Zr<sub>2</sub>FeZn (space group No. 123) | PBEsol | bulk modulus B<sub>0</sub>: 132 GPa
Cs<sub>2</sub>KRbSe<sub>2</sub> (space group No. 115) | MACE-MPA-0 (machine-learned potential) | mean atomic volume: 47.3 Å^3/atom
In<sub>2</sub>Sc<sub>2</sub>Zr (space group No. 139) | HSE06 | calculated VBM–CBM gap: 0.00 eV
HfTaIn<sub>4</sub> (space group No. 123) | PBEsol | mean atomic volume: 21.8 Å^3/atom
Ba<sub>2</sub>CdTeO<sub>6</sub> (space group No. 148), +3.6% biaxial strain in the (0001) plane, other dimensions held | HSE06 | calculated smallest direct gap: 2.446 eV [observed: unstrained Ba2CdTeO6 (I4/m): band gap 3.3 eV (powder, diffuse reflectance)]
Cs<sub>2</sub>KH<sub>6</sub>N<sub>3</sub> (space group No. 8) | HSE06 (remark: doubtful: the cell and its end members may not have kept one structure) | enthalpy of mixing ΔH<sub>mix</sub> from the Cm end members CsH<sub>2</sub>N and KH<sub>2</sub>N: 3.601 meV per atom
RuAl2 (space group Fddd), at 8 GPa | PBEsol | arithmetic mean of the Voigt and Reuss shear moduli: 124.4 GPa | Young's modulus E in the Hill approximation: 312.7 GPa | Poisson's ratio ν<sub>H</sub> in the Hill approximation: 0.257 | isotropic aggregate V<sub>P</sub>: 7.634 km s⁻¹ | transverse elastic wave velocity in the polycrystal: 4.368 km s⁻¹ | Θ<sub>D</sub> (elastic): 612.0 K [observed: RuAl2 (orthorhombic TiSi2 type, Fddd) at ambient pressure: Debye temperature 520 K (ceramic, from elastic constants, ultrasonic pulse echo)]
GeO (germanous oxide) (space group No. 198) | PBEsol | mean atomic volume: 14.1 Å^3/atom